{"formula": "Ag₁₆Ca₇HgTe₁₆", "sg": "C2", "xc": "DFT-PBEsol", "magnetic moment [Bohr magnetons per atom]": 0.00}
{"formula": "MnFe3O5", "sg": "Cmcm", "case": "(001) surface", "xc": "r²SCAN+U+rVV10", "surface formation energy [J/m2]": 1.32}
{"formula": "Pb4TiO10", "sg": "P-1", "xc": "DFT (r2SCAN)", "B_0 [GPa]": 153}
{"formula": "ArRh₃₄S₃₀", "sg": "Pm-3m", "case": "spin polarization neglected", "xc": "DFT (r2SCAN)", "E_form [eV atom⁻¹]": -0.47}
{"formula": "Cu₂Ga₃Nd₃", "sg": "Cmcm", "xc": "DFT (r2SCAN)", "remark": "4f moments left out", "magnetic moment [Bohr magnetons per atom]": 0.00}
{"formula": "AlGd₃O₆", "sg": "Cmc2₁", "xc": "r²SCAN+rVV10", "E_form [eV atom⁻¹]": -3.69}
{"formula": "Ca2Pt6Ge", "sg": "C2/m", "xc": "DFT (r2SCAN)", "V/N [Å3/atom]": 18.0}
{"formula": "AsMnNi", "sg": "Pnma", "xc": "DFT (r2SCAN)", "B_0 [GPa]": 125}
{"formula": "Al₁₅As₈AuBi₈", "sg": "C2", "xc": "r²SCAN+rVV10", "E_form [eV atom⁻¹]": -0.21}
{"formula": "BaBr₈K₆", "sg": "Fm-3m", "xc": "PBE0", "DFT-PBE0 energy gap E_g [eV]": 6.47}
{"formula": "beta-Sr2SiO4", "sg": "P21/c", "xc": "hybrid DFT (HSE06)", "HSE06 bulk modulus [GPa]": 89, "shear modulus (HSE06) [GPa]": 48, "Young's modulus E from the HSE06 hybrid functional [GPa]": 121}
{"formula": "lautite (AsCuS)", "sg": "Pnma", "case": "(011) surface", "xc": "DFT-PBEsol", "surface formation energy [J/m2]": 0.48}
{"formula": "Sr2CaWO6", "sg": "P21/c", "xc": "r²SCAN+rVV10", "V/N [Å3/atom]": 13.7, "experiment": "volume 13.84 Å³/atom (293 K, diffraction)"}
{"formula": "Cu₂₈La₃O₄₈Zr", "sg": "Fmm2", "xc": "r²SCAN+U", "B_0 [GPa]": 200}
{"formula": "(111)-oriented NRh₂Zr₄ surface", "sg": "Fd-3m", "xc": "DFT (r2SCAN)", "remark": "on the Zr3N side of (111), with the saddle 0.93 eV below the gas", "r2SCAN H₂O(g) dissociative chemisorption barrier [eV]": 0.00}
{"formula": "(001)-oriented AlGe surface", "sg": "Pbca", "xc": "DFT (r2SCAN)", "surface formation energy [J/m2]": 0.87}
{"formula": "(10-12)-oriented CuGaZr surface", "sg": "P6₃/mmc", "xc": "DFT (r2SCAN)", "surface formation energy [J/m2]": 1.55}
{"formula": "AlGeSe", "sg": "R-3m", "xc": "vdW-DF-cx", "E_form [eV atom⁻¹]": -0.48}
{"formula": "AuN₁₂Ta₁₁", "sg": "R32", "xc": "DFT (r2SCAN)", "B_0 [GPa]": 334}
{"formula": "In2Si2O7", "sg": "C2/m", "xc": "HSE06 with spin-orbit coupling where it matters, over all directions", "CBM effective mass [m_0]": 0.39}
{"formula": "C54 TiSi2", "sg": "Fddd", "case": "(111) surface, sites: 1", "xc": "RPA, on RPBE's structures", "H adsorption energy (RPA) [eV]": -0.17, "RPA adsorption energy of OH [eV]": -0.66, "RPA adsorption energy of H relative to that of OH [eV]": 0.49}
{"formula": "Ba₆O₂Sn", "sg": "C2/m", "xc": "r²SCAN+rVV10", "mass density [g/cm³]": 4.39, "ΔE vs. competing phases [meV/atom]": 110, "cohesive energy per atom [eV atom⁻¹]": 3.95, "electronic density of states at the Fermi level N(E_F) [per eV per atom]": 0.38}
{"formula": "I₂Sm₂Sn", "sg": "R-3m", "xc": "r²SCAN+rVV10", "G-modulus [GPa]": 13, "Young's modulus [GPa]": 34}
{"formula": "GaMn₂O₆Sb", "sg": "R3", "xc": "r²SCAN+U", "magnetic moment [Bohr magnetons per atom]": 0.00}